Computed values

| Compound | Symmetry | Case | Functional | Remark | Calculated bandgap energy [eV] | expt. |
|---|---|---|---|---|---|---|
| calcium monotelluride | - | (110)-oriented film, about 9 Å thick | r²SCAN | - | 1.96 | - |
| alpha-cristobalite silicon(IV) oxide | - | - | PBE0@PBE | - | 8.29 | SiO2 (quartz, P3121): band gap = 9.0 eV (approximate) |
| InGa2Se3 | Cm | sheet, 2 layers | DFT-LDA | - | 1.08 | - |
| wurtzite SiGe (112̄0) | - | 7.9 Å film, hydrogen-capped | r²SCAN | - | 1.97 | Si0.5Ge0.5 (alloy, amorphous): optical gap = 1.45 eV (film, hydrogenated a-Si,Ge:H, about 50 at.% Ge, glow discharge, Tauc plot) |
| monoclinic Na₅InSe₂S₂ | P2₁ | - | HSE06@PBE | - | 2.63 | - |
| LaLu3Te12 | - | sheet | GGA-PBE | - | 0.00 | - |
| tetragonal In₄GaBi₅ (100) | I4̄m2 | 4.8 Å film | GGA-PBE | - | 0.53 | - |
| monoclinic In₄AlP₃As₂ (010) | Cm | 8.3 Å film | GGA-PBEsol | - | 1.21 | - |
| tetragonal germanium disulphide | P4₂/nmc | 2D sheet, 1 layer | HSE06@PBE | - | 2.56 | bulk GeS2 (phase not stated): band gap = 3.4 eV |
| Pb2SSe | Pmn21 | (100) surface, 4.3 Å film | HSEsol | - | 2.25 | bulk PbS0.5Se0.5 (alloy, Fm-3m): band gap = 0.33 eV (300 K) |
| ilmenite-type zinc metagermanate | R3̄ | - | PBE+D3 | - | 2.14 | - |
| orthorhombic AlIn₃P₂As₂ | Fmm2 | - | HSE06@PBE | - | 1.33 | - |
| RbLiO | Pnma | - | HSEsol | - | 3.84 | - |
| In2BAs3 | P3m1 | - | PBE+D3(BJ) | - | 0.00 | - |
| tetragonal SnSiO₄ | P4̄2₁m | - | PW91 | - | 2.11 | - |
| Th2S3-type dititanium trioxide | Pnma | - | DFT-LDA | doubtful: the gap is so narrow that the bands may be crossed or inverted | 0.09 | Ti2O3 (corundum, R-3c): band gap = 0.2 eV (approximate, semiconducting phase below 390 K) |
| trigonal In₃P₂As | P3m1 | - | GGA-PBE | - | 0.20 | - |
| monoclinic AlB₃N₂P₂ | P2₁/m | - | PBEsol0 | - | 2.64 | - |
| trigonal HgZnSe₂ (112̄0) | P3m1 | 4.1 Å film | DFT-LDA | - | 1.91 | - |
| titanium | - | (0001)-oriented film, about 12 Å thick, with Al for the outermost Ti | GGA-PBEsol | - | 0.00 | - |
| α-quartz-type beryllium difluoride (0001) | - | 12.2 Å film | r²SCAN+D4 | - | 7.92 | - |
| rhombohedral elemental bismuth (0001) | - | 15.5 Å film | r²SCAN+D3(BJ) | - | 0.00 | bulk Bi (R-3m): smallest direct gap = 0.01 eV (0 K, L-point gap of a semimetal, indirect band overlap) |
| tetragonal BiYO₂Te (100) | I4mm | 7.8 Å film | HSE06@PBE | - | 1.95 | - |
| zinc monoselenide (110) | - | 8.0 Å film | HSE06@PBE | - | 2.91 | bulk ZnSe (F-43m): band gap = 2.58 eV (298 K, direct) |